DFT results

Crystal; Space group; System; Theory; Remark; Result; observed
ZrTi2SnSe8; P2; -; r2SCAN+D3(BJ); -; "a-axis length 6.104 Å; b-axis length 7.423 Å; unit cell dimension c 6.374 Å; density ρ 5.391 g cm⁻³; mean nearest-neighbour distance 2.587 Å; angle between the a and c axes of the conventional cell 90.32 deg"; -
LaNbO4 (lanthanum orthoniobate); I41/amd; -; MACE-MPA-0 (machine-learned potential); -; bulk modulus K 102 GPa; LaNbO4 (C2/c): bulk modulus = 111 GPa (high-pressure study to 3.3 GPa)
Ca2AlNbO6; Fm-3m; on the lattice of Sr2AlNbO6; GGA-PBEsol; -; "G_VRH 94.84 GPa; modulus of elasticity (Hill average) 235.7 GPa; elastic stiffness coefficient c11 277.4 GPa; elastic stiffness coefficient c12 90.56 GPa; elastic stiffness coefficient c44 95.80 GPa"; -
L12 Pt3Ag; -; -; LDA; doubtful; density of states within about 0.2 eV of the Fermi energy 0.949 states/eV per atom; -
WMn4; I4/m; -; MACE-MPA-0 (machine-learned potential); "doubtful: it relaxed to a cell whose proportions differ from the given one's by over 8%; without LO-TO splitting"; highest phonon wavenumber at q = 0 (without LO–TO splitting) 201 cm^-1; -
In2SnS5; P1; -; PET-MAD-S 1.6 (machine-learned potential); -; atomic volume 29.7 Å³/atom; -
Al4B3N3As4; R3m; -; vdW-DF-C09; -; density of states within about 0.4 eV of the Fermi energy 0.200 states/eV per atom; -
ordered Zn0.75Cd0.25S0.5Se0.5; R-3m; -; GGA-PBEsol; -; density of states within about 0.2 eV of the Fermi energy 0.246 states/eV per atom; -
ZrTa3C4; Pm-3m; on the lattice of Ta3MoC4; MS2; -; density of states within about 0.2 eV of the Fermi energy 0.265 states/eV per atom; -
Ag5Cu3; P2/m; -; HSE06; -; ΔE_f 0.06 eV/atom; -
MnFe5Al4; P4/mmm; -; GGA-PBEsol; -; "a-axis length 2.814 Å; unit cell dimension c 14.23 Å; density ρ 6.511 g cm⁻³; mean nearest-neighbour distance 2.433 Å"; -
ordered Al0.5Ga0.5PTe2Se2; P1; +1% uniaxial strain along [100]; HISS; -; calculated electronic band gap 1.76 eV; -
ordered W0.75Mo0.25O3; Pmm2; -; GGA-PBEsol; doubtful; CBM effective mass 0.23 m_e; -
CoVO4; Cmmm; -; r²SCAN; -; "a-axis length 6.167 Å; b-axis length 6.247 Å; unit cell dimension c 2.829 Å; density ρ 5.299 g cm⁻³; mean nearest-neighbour distance 1.871 Å; shortest O nearest-neighbour distance 1.865 Å"; -
RhSi4O10; P4/ncc; -; rVV10; -; net spin moment 0.20 μB per atom; -
La2GaAl2Pb; P-6m2; -; PET-MAD-S 1.6 (machine-learned potential); -; atomic volume 25.9 Å³/atom; -
SrVF6; R-3m; spins alternating (0001) planes; HSE06; -; maximum atom-resolved spin moment 0.957 μ_B; -
SrO2 (strontium dioxide); Pnma; at 10 GPa; rMS-RPBEl; -; CBM effective mass 1.25 m_e; -
Rb2SnCl6 (rubidium hexachlorostannate(IV)); Fm-3m; on the lattice of K2SnCl6; BLYP; doubtful; hole effective mass (harmonic mean over directions) 1.776 m_e; -
LaYScAlO6; R3; -1% uniaxial strain along [11-20]; PET-MAD-S 1.6+D3(BJ) (machine-learned potential); -; atomic volume 12.3 Å³/atom; -
ordered Li2Si0.5Ge0.5S3; Cm; -; PET-MAD-S 1.6 (machine-learned potential); -; atomic volume 19.7 Å³/atom; -
MgYPd4SnPb; C2/m; -; PET-OMat-S (machine-learned potential); -; atomic volume 19.0 Å³/atom; -
A15 V3Sn; -; -1.2% uniaxial strain along [111]; r2SCAN+SOC; -; "density of states within about 0.2 eV of the Fermi energy 1.414 states/eV per atom; strain energy per atom 0.356 meV/atom; uniaxial stress σ (positive in tension) -0.508 GPa"; -
Ru3Pt2Ag; Cm; -1% biaxial strain in the (001) plane; r²SCAN; -; "a-axis length 14.21 Å; b-axis length 2.697 Å; unit cell dimension c 4.813 Å; density ρ 15.25 g cm⁻³; mean nearest-neighbour distance 2.629 Å; shortest Pt nearest-neighbour distance 2.614 Å"; -
Ti2GaC; R3m; -; GGA-PBEsol; -; atomic volume 13.4 Å³/atom; -
ordered Mg2PdGa0.5Al0.5; P-6; -; GGA-PBEsol; -; ΔE_f -0.51 eV/atom; -
Sc3CuO; Cmcm; -; GGA-PBEsol; -; ΔE_f -1.39 eV/atom; -
LiTaF6 (lithium hexafluorotantalate); P42/mcm; -; r²SCAN; -; "hole effective mass (harmonic mean over directions) 3.526 m_e; G_VRH 12.83 GPa; modulus of elasticity (Hill average) 34.52 GPa; elastic stiffness coefficient c11 83.47 GPa; elastic stiffness coefficient c12 18.42 GPa"; -
Cu2InSn; Pmmn; started as P21/m; r2SCAN+SOC; doubtful: it includes the strain energy of another functional's geometry; ΔE_f 0.00 eV/atom; -
ordered Ga0.5Al0.5Se0.875S0.125; P3m1; +3% biaxial strain in the (0001) plane; PET-MAD-S 1.6+D3(BJ) (machine-learned potential); -; "strain energy per atom 15.52 meV/atom; average in-plane normal stress (+ tensile, − compressive) 3.250 GPa"; -
Mg3SnSe2Te2; R3m; +2.4% biaxial strain in the (11-20) plane; r²SCAN; -; calculated electronic band gap 0.72 eV; -
InAlSb2; R3m; +2% biaxial strain in the (0001) plane; rev-vdW-DF2; -; atomic volume 34.2 Å³/atom; -